Crystal, Symmetry, Case, measured, Method, Remark, Result
Co-Pd-Cu compound Co2Pd2Cu3, No. 44, -, -, DFT-LDA, -, density of states within about 0.2 eV of the Fermi energy 1.074 states/eV per atom; electron spin polarization in an energy window around E_F -72.01 %; maximum site-projected spin moment 1.701 μB
HfTaS2Se2, -, "sheet, +4.8% biaxial strain in its plane", -, r2SCAN+SOC, -, density of states within about 0.2 eV of the Fermi energy 0.519 states/eV per atom
Al5PAs4, No. 166, +2.4% uniaxial strain along [0001], -, r2SCAN meta-GGA, -, density of states within about 0.2 eV of the Fermi energy 0.309 states/eV per atom; ΔE vs. the undeformed cell 3.874 meV atom⁻¹; applied uniaxial stress (σ > 0 for tension) 3.142 GPa
FeB (iron boride), No. 187, -, -, mBEEF, -, density of states within about 0.2 eV of the Fermi energy 0.396 states/eV per atom; average v_F 3.965 10⁵ m/s
Hf3NiP, Cmcm, -, -, r2SCAN meta-GGA, -, density of states within about 0.2 eV of the Fermi energy 0.428 states/eV per atom; polycrystalline shear modulus in the Voigt-Reuss-Hill approximation 64.82 GPa; modulus of elasticity (Hill average) 168.6 GPa; polycrystalline Poisson's ratio ν (Hill average) 0.300; v_L (polycrystal) 4.498 km s⁻¹; isotropic aggregate V_S 2.403 km s⁻¹
C15 Al2Pu, -, -, -, rev-vdW-DF2, not the ground state, density of states within about 0.2 eV of the Fermi energy 1.887 states/eV per atom; electron spin polarization in an energy window around E_F 73.48 %; maximum site-projected spin moment 5.178 μB
Co-Ir compound CoIr3, No. 139, on the lattice of CoPt3, -, HISS, -, density of states within about 0.2 eV of the Fermi energy 0.419 states/eV per atom; electron spin polarization in an energy window around E_F 0.35 %; maximum site-projected spin moment 2.516 μB
WCr4Al, F-43m, -, -, MGGAC, -, density of states within about 0.2 eV of the Fermi energy 0.515 states/eV per atom
SrLaRu2Ge2 (strontium lanthanum ruthenium germanide), No. 99, -, -, HISS, -, density of states within about 0.2 eV of the Fermi energy 0.541 states/eV per atom; polycrystalline shear modulus in the Voigt-Reuss-Hill approximation 38.13 GPa; modulus of elasticity (Hill average) 91.47 GPa; elastic stiffness c11 180.3 GPa; elastic stiffness c12 53.40 GPa; elastic stiffness c13 29.37 GPa
LaFeO3 (lanthanum iron oxide), No. 127, -, "LaFeO3 (Pnma): ordered moment = 3.77 μB (powder, for Fe, time-of-flight neutron diffraction)", LAK, -, density of states within about 0.2 eV of the Fermi energy 0.096 states/eV per atom; electron spin polarization in an energy window around E_F -7.07 %; maximum site-projected spin moment 4.185 μB
PbBa2GeO6, No. 123, -, -, DFT (PBEsol), -, density of states within about 0.2 eV of the Fermi energy 0.324 states/eV per atom
CoPtRh3Al3, P4mm, -, -, MS2, doubtful, density of states within about 0.2 eV of the Fermi energy 0.582 states/eV per atom
Mg-Gd-In compound Mg2Gd3In, No. 65, -, -, BEEF-vdW, -, density of states within about 0.2 eV of the Fermi energy 1.013 states/eV per atom; electron spin polarization in an energy window around E_F -27.78 %; maximum site-projected spin moment 6.898 μB
Ni-Cu-Al compound Ni4CuAl3, No. 123, on the lattice of Ni4AuAl3, -, DFT (PBEsol), -, density of states within about 0.2 eV of the Fermi energy 0.579 states/eV per atom
Nb-W-Mo compound Nb3W3Mo2, No. 35, "+3% uniaxial strain along [100], other dimensions held", -, HSE06 hybrid DFT, -, density of states within about 0.2 eV of the Fermi energy 0.517 states/eV per atom
Ta2Zn2C (tantalum zinc carbide), No. 166, -, -, r2SCAN meta-GGA, -, density of states within about 0.2 eV of the Fermi energy 0.375 states/eV per atom; polycrystalline shear modulus in the Voigt-Reuss-Hill approximation 35.70 GPa; modulus of elasticity (Hill average) 98.90 GPa; elastic stiffness c11 264.2 GPa; elastic stiffness c12 143.7 GPa; elastic stiffness c13 70.47 GPa
Ta4As5 (tantalum arsenide), No. 87, -, -, SOGGA, -, density of states within about 0.2 eV of the Fermi energy 0.503 states/eV per atom
SnGe4C, No. 156, -, -, SCAN, -, density of states within about 0.2 eV of the Fermi energy 0.144 states/eV per atom
TiRu2MoN4 (titanium ruthenium molybdenum nitride), No. 164, at 3 GPa, -, mBEEF, -, density of states within about 0.2 eV of the Fermi energy 0.859 states/eV per atom
Pt3Ge (platinum germanide), No. 140, -, -, DFT-LDA, "doubtful: the average over energy may be far from the value at the Fermi level itself, and can even change the other way", density of states within about 0.2 eV of the Fermi energy 0.265 states/eV per atom
Hf2TiWAlN5, No. 44, +2% uniaxial strain along [010], -, WC, -, density of states within about 0.2 eV of the Fermi energy 0.371 states/eV per atom
V, P63/mmc, -, -, rev-vdW-DF2+SOC, -, density of states within about 0.2 eV of the Fermi energy 1.608 states/eV per atom
Sn4HgSe5, I4/mmm, on the lattice of Pb4HgSe5, -, GAM, -, density of states within about 0.2 eV of the Fermi energy 0.339 states/eV per atom
SrNiRuGe2 (strontium nickel ruthenium germanide), No. 119, +1.6% biaxial strain in the (100) plane, -, SCAN, -, density of states within about 0.2 eV of the Fermi energy 0.322 states/eV per atom
TaTi3P2 (tantalum titanium phosphide), No. 107, -, -, AM05, "doubtful: the average over energy may be far from the value at the Fermi level itself, and can even change the other way", density of states within about 0.2 eV of the Fermi energy 0.603 states/eV per atom
SnHg4S4Te, No. 160, on the lattice of Pb4SnS4Te, -, DFT (PBEsol), doubtful, density of states within about 0.2 eV of the Fermi energy 0.300 states/eV per atom
Ge4SeSTe2, No. 82, -, -, DFT (PBEsol), -, density of states within about 0.2 eV of the Fermi energy 0.378 states/eV per atom
Rb2NaZnF6 (rubidium sodium zinc fluoride), No. 225, -, -, r2SCAN meta-GGA, -, density of states within about 0.2 eV of the Fermi energy 0.857 states/eV per atom; polycrystalline shear modulus in the Voigt-Reuss-Hill approximation 24.11 GPa; modulus of elasticity (Hill average) 61.89 GPa; polycrystalline Poisson's ratio ν (Hill average) 0.283; v_L (polycrystal) 4.377 km s⁻¹; isotropic aggregate V_S 2.406 km s⁻¹
CrMnSe4, C2/m, -, -, rev-vdW-DF2, -, density of states within about 0.2 eV of the Fermi energy 0.405 states/eV per atom; electron spin polarization in an energy window around E_F 51.48 %; maximum site-projected spin moment 2.943 μB
Ru-Au-Al compound RuAu3Al4, No. 123, on the lattice of RuPt3Al4, -, r2SCAN meta-GGA, -, density of states within about 0.2 eV of the Fermi energy 0.355 states/eV per atom
RhPdAs (rhodium palladium arsenide), No. 129, -0.8% uniaxial strain along [100], -, vdW-DF-cx, -, density of states within about 0.2 eV of the Fermi energy 0.147 states/eV per atom
V5Se4 (vanadium selenide), No. 87, "+4.5% uniaxial strain along [100], other dimensions held", -, r2SCAN meta-GGA, -, density of states within about 0.2 eV of the Fermi energy 0.730 states/eV per atom; ΔE vs. the undeformed cell 17.12 meV atom⁻¹; applied uniaxial stress (σ > 0 for tension) 7.424 GPa